Computed values

* Al3Ge (Fm-3m): HSE06 hybrid DFT (remark: doubtful: the k-mesh, or the interpolation on it, may be too coarse) density of electronic states g(E) within roughly 0.2 eV on either side of the Fermi level 0.366 states/eV per atom, Fermi-surface average of vF 12.02 10⁵ m/s
* ZrSc2Se4 (Cmmm, #65): DFT (PBEsol) frequency of the lowest Γ-point optical mode (negative values denote imaginary frequencies) 82.32 1/cm, total EPC strength λ 0.542, conduction-electron mean free path at room temperature 3.561 nm
* CuAuNi2 (Cmmm, #65): HSE06 hybrid DFT (remark: doubtful; without LO-TO splitting) highest optical phonon frequency at Γ 231 1/cm
* KCsSbH (P3m1, #156): MACE-MPA-0 (machine-learned potential) bulk elastic modulus 13 GPa
* ScNiRhSi2 (I-4m2): SevenNet-l3i5 (machine-learned potential) (remark: without LO-TO splitting) highest optical phonon frequency at Γ 476 1/cm
* Si2Se2SO (C2, #5): RPA@r2SCAN alloy formation enthalpy from the C2 parent compounds Si2S3O and Si2Se3O 0.134 meV per atom
* LaCoRh (Imma): DFT (PBEsol) (remark: not the ground state) calculated Eg 0.00 eV
* Ir4As4TeSe3 (R3, #146): HSE06 hybrid DFT (remark: without LO-TO splitting) highest optical phonon frequency at Γ 283 1/cm
* SnPt2Ti2Si (P-4m2, #115): DFT (PBEsol) (remark: doubtful) mean clamped-ion dielectric constant 19.28, mean long-wavelength refractive index 4.391
* BiRuSe (P2_1/c, #14): DFT (PBEsol) formation energy from the elements -0.27 eV atom⁻¹
* Ca3IrC4 (C2/m): MACE-MPA-0 (machine-learned potential) isotropic shear modulus μ (Hill approximation) 26.27 GPa, E_Hill 70.79 GPa, Poisson's ratio (Hill) 0.347, longitudinal sound speed in the polycrystalline material 4.993 km/s, S-wave velocity of the polycrystalline material 2.416 km/s, Debye temperature (elastic) 316.7 K
* Li2ZnSiS4 (Pmn2_1, #31): DFT (PBEsol) average electron effective mass 0.30 m0
* YV2Ga2 (I4/mmm), at 20 GPa: AM05 atomic volume 14.9 Å3/atom
* CoSn (P21/m): PBEsol+DMFT largest persistent d-electron local moment in the paramagnet 0.360 μ_B, max. instantaneous d moment 1.427 μ_B, quasiparticle mass renormalization 1.621
* GaRbGe (P6_3/mmc, #194): EV93 (remark: doubtful) average electron effective mass 0.29 m0
* PbSr3Se4 (P4/mmm, #123), biaxial ε∥ = -0.5%, (001) plane: r2SCAN meta-GGA unit-cell parameter a 4.396 Å, unit-cell parameter c 12.54 Å, mass density 5.386 g/cc, mean NN distance 3.108 Å, minimum distance from Sr to its nearest neighbors 3.108 Å, d_max from Sr to its first coordination shell 3.162 Å
* Sb2O2S (P2_1/m, #11): r2SCAN+D3(BJ) average electron effective mass 0.84 m0
* Al2MnS2Se2 (P1, #1): DD-RSH-CAM net spin moment 0.71 μ_B/atom
* RbK2LaBr6 (R3), -1% biaxial strain in the (0001) plane: r2SCAN+D3(BJ) mean clamped-ion dielectric constant 2.554, mean long-wavelength refractive index 1.598, Δn (ne − no) 0.000
* AgSc (Cmcm, #63): HSE06 hybrid DFT formation energy from the elements -0.23 eV atom⁻¹ [measured: AgSc (Pm-3m): formation enthalpy -52.5 kJ/mol]
* Ag2PtNiO4 (P2/m, #10), under uniaxial strain of +3% in the [010] direction: HSE06 hybrid DFT unit-cell parameter a 6.170 Å, lattice parameter b 3.019 Å, unit-cell parameter c 6.317 Å, mass density 8.486 g/cc, mean NN distance 2.005 Å, minimum distance from Ni to its nearest neighbors 1.915 Å
* RhW3 (Immm, #71): PET-OMat-S (machine-learned potential) frequency of the lowest Γ-point optical mode (negative values denote imaginary frequencies) 71.90 1/cm
* MgScCu2 (Fm-3m): HSEsol calculated Eg 0.00 eV
* In2GeS (R-3m, #166): MS0 formation energy from the elements -0.10 eV atom⁻¹